* intermetallic CsGdPt4Ga2 in P-6m2: DFT (r2SCAN) largest atomic moment 7.01 μB, magnetisation 0.00 T, size of the spin polarisation at Fermi level 0.0 %, lead of parallel spins over the best other order -1 meV per magnetic atom
* EuCO2Cl in C2/m: DFT (r2SCAN) largest atomic moment 6.66 μB, magnetisation 1.05 T, lead of parallel spins over the best other order 3 meV per magnetic atom
* VReCl6 in P-31m: hybrid DFT (HSE06) largest atomic moment 2.23 μB, magnetisation 0.00 T, lead of parallel spins over the best other order -123 meV per magnetic atom
* neptunium tetrachloride in I41/amd: r²SCAN+rVV10 largest atomic moment 2.87 μB, magnetisation 0.27 T, lead of parallel spins over the best other order 1 meV per magnetic atom
* SmFeSb2 in P4/nmm: DFT (PBE) (remark: 4f moments left out) largest atomic moment 2.33 μB, magnetisation 0.00 T, size of the spin polarisation at Fermi level 0.0 %, lead of parallel spins over the best other order -30 meV per magnetic atom
* CuAuF5 in P-1: DFT (PBE) largest atomic moment 0.59 μB, magnetisation 0.00 T, lead of parallel spins over the best other order -88 meV per magnetic atom
* Cs2AgNiF6 in Pmma: r²SCAN+U largest atomic moment 1.73 μB, magnetisation 0.00 T, size of the spin polarisation at Fermi level 0.0 %, lead of parallel spins over the best other order -49 meV per magnetic atom
* Ni2Mn5O12 (nickel manganese oxide) in C2/m: DFT (PBE) largest atomic moment 2.34 μB, magnetisation 0.29 T, lead of parallel spins over the best other order -144.2 meV per magnetic atom
* LiCa3OsO6 (lithium calcium osmium oxide) in R-3c: DFT (r2SCAN) largest atomic moment 1.32 μB, magnetisation 0.00 T, lead of parallel spins over the best other order -50 meV per magnetic atom [experiment: ordered moment = 2.2 μB (for Os, neutron powder diffraction)]
* Ca2MnAlO5 in Pnma: r²SCAN+U (remark: the magnetic order is undecided) largest atomic moment 3.35 μB, magnetisation 0.43 T, size of the spin polarisation at Fermi level 100 %, lead of parallel spins over the best other order 1 meV per magnetic atom
* Li2TcI6 (lithium technetium iodide) in R-3: r²SCAN+rVV10 largest atomic moment 2.34 μB, magnetisation 0.00 T, lead of parallel spins over the best other order -11 meV per magnetic atom
* Eu2BN2Br in Pnnm: DFT (r2SCAN) largest atomic moment 6.68 μB, magnetisation 1.31 T, lead of parallel spins over the best other order 4 meV per magnetic atom
* Zr10Fe10Si10H9 in P-4: DFT (r2SCAN) largest atomic moment 2.65 μB, magnetisation 0.00 T, size of the spin polarisation at Fermi level 0.0 %, lead of parallel spins over the best other order -5 meV per magnetic atom
* UFeSi2 in P21/m: DFT (r2SCAN) largest atomic moment 1.98 μB, magnetisation 0.00 T, size of the spin polarisation at Fermi level 0.0 %
* RbEu2O(BO3) in C2/c: DFT (PBE) largest atomic moment 6.68 μB, magnetisation 1.28 T, lead of parallel spins over the best other order 1 meV per magnetic atom
* LaFeSi (lanthanum iron silicide) in P4/nmm: DFT (r2SCAN) largest atomic moment 2.42 μB, magnetisation 0.00 T, size of the spin polarisation at Fermi level 0.0 %, lead of parallel spins over the best other order -152 meV per magnetic atom
* potassium hexafluoroplatinate(V) in R-3: DFT (r2SCAN) largest atomic moment 0.38 μB, magnetisation 0.10 T, size of the spin polarisation at Fermi level 100 %, lead of parallel spins over the best other order 4 meV per magnetic atom
* ZrCl3 in P6322: r²SCAN+rVV10 largest atomic moment 0.57 μB, magnetisation 0.12 T, size of the spin polarisation at Fermi level 100 %, lead of parallel spins over the best other order 9 meV per magnetic atom
* NaBiMn2O6 (sodium bismuth manganese oxide) in R3: r²SCAN+rVV10 largest atomic moment 2.44 μB, magnetisation 0.00 T, lead of parallel spins over the best other order -35 meV per magnetic atom
* MnCrGeO6 in Pna21: r²SCAN+U largest atomic moment 2.64 μB, magnetisation 0.70 T, lead of parallel spins over the best other order 5 meV per magnetic atom
* Pt2CrO6 in Pm: r²SCAN+U largest atomic moment 2.11 μB, magnetisation 0.25 T, size of the spin polarisation at Fermi level 97 %, lead of parallel spins over the best other order 72 meV per magnetic atom
* Ca2FePt7P3 (calcium iron platinum phosphide) in I-4m2: DFT (r2SCAN) largest atomic moment 3.66 μB, magnetisation 0.00 T, size of the spin polarisation at Fermi level 0.0 %, lead of parallel spins over the best other order -26 meV per magnetic atom
* Mn2CrBr2Cl4 in Pnnm: r²SCAN+U+rVV10 largest atomic moment 4.45 μB, magnetisation 0.00 T, lead of parallel spins over the best other order -25 meV per magnetic atom
* intermetallic Mn2Os in Pnma: DFT (r2SCAN) largest atomic moment 3.44 μB, magnetisation 0.00 T, size of the spin polarisation at Fermi level 0.0 %, lead of parallel spins over the best other order -315.4 meV per magnetic atom
* MgMn5O8 (magnesium manganese oxide) in I-4m2: r²SCAN+U largest atomic moment 4.01 μB, magnetisation 0.37 T, lead of parallel spins over the best other order -43 meV per magnetic atom
* CuMnO3 in Imm2: DFT (r2SCAN) largest atomic moment 2.38 μB, magnetisation 0.51 T, lead of parallel spins over the best other order -11 meV per magnetic atom
* La2NiCoO6 in P21/c: r²SCAN+U largest atomic moment 1.54 μB, magnetisation 0.30 T, lead of parallel spins over the best other order 22 meV per magnetic atom
* SrBi2O4Cl in P4/mmm: r²SCAN+rVV10 (remark: the magnetic order is undecided) largest atomic moment 0.23 μB, magnetisation 0.08 T, size of the spin polarisation at Fermi level 84 %, lead of parallel spins over the best other order 0.0 meV per magnetic atom
* VF3 in R-3c: r²SCAN+rVV10 largest atomic moment 1.53 μB, magnetisation 0.49 T, lead of parallel spins over the best other order 5 meV per magnetic atom
* CsCrBr3 in Cmcm: r²SCAN+rVV10 largest atomic moment 3.49 μB, magnetisation 0.00 T
* EuCdSi (europium cadmium silicide) in P-62m: DFT (r2SCAN) largest atomic moment 6.78 μB, magnetisation 1.16 T, size of the spin polarisation at Fermi level 67 %, lead of parallel spins over the best other order 6 meV per magnetic atom
* LaCeAsTe in P21/m: DFT (PBE) largest atomic moment 0.90 μB, magnetisation 0.10 T, size of the spin polarisation at Fermi level 67 %, lead of parallel spins over the best other order 1 meV per magnetic atom